{"compound": "InB4Sb5", "space_group": "No. 160", "method": "DFT (PBE)", "cell volume per atom [Å^3/atom]": 21.9}
{"compound": "potassium bismuth niobium oxide (K3BiNb2O9)", "space_group": "No. 99", "system": "(001) plane strained biaxially by +3.6%", "method": "PET-OMAD-S (machine-learned potential)", "cell volume per atom [Å^3/atom]": 14.2}
{"compound": "C49 titanium disilicide", "method": "PET-MAD-S 1.6 (machine-learned potential)", "cell volume per atom [Å^3/atom]": 14.1, "observed": "TiSi2 (Fddd): volume 14.14 Å³/atom (diffraction)"}
{"compound": "scandium indium aluminum nitride (ScInAlN3)", "space_group": "No. 12", "method": "vdW-DF2", "cell volume per atom [Å^3/atom]": 11.8}
{"compound": "barium calcium titanium oxide (BaCaTi2O6)", "space_group": "No. 99", "method": "DFT (PBE)", "cell volume per atom [Å^3/atom]": 13.1}
{"compound": "Nb-Ru-Co compound Nb2RuCo", "space_group": "No. 123", "method": "DFT (PBE)", "cell volume per atom [Å^3/atom]": 15.3}
{"compound": "magnesium cadmium sulfide (MgCdS2)", "space_group": "No. 156", "system": "uniaxially strained by -1% along [11-20]", "method": "DFT (PBEsol)", "cell volume per atom [Å^3/atom]": 23.6}
{"compound": "Al4Te2SeS", "space_group": "No. 143", "method": "PBE+D3(BJ)", "cell volume per atom [Å^3/atom]": 26.5}
{"compound": "Mo", "space_group": "P63/mmc", "method": "spline MEAM (force field)", "cell volume per atom [Å^3/atom]": 15.3, "observed": "Mo (Im-3m): volume 15.59 Å³/atom (diffraction)"}
{"compound": "CaC2-type lanthanum carbide", "method": "DFT (r2SCAN)", "cell volume per atom [Å^3/atom]": 17.1, "observed": "volume 16.95 Å³/atom (diffraction)"}
{"compound": "strontium barium oxide (SrBaO2)", "space_group": "No. 166", "system": "at 4 gigapascals", "method": "DFT (r2SCAN)", "cell volume per atom [Å^3/atom]": 18.3}
{"compound": "TiSn3Te8", "space_group": "P-3m1", "method": "PBE+D3(BJ)", "cell volume per atom [Å^3/atom]": 29.1}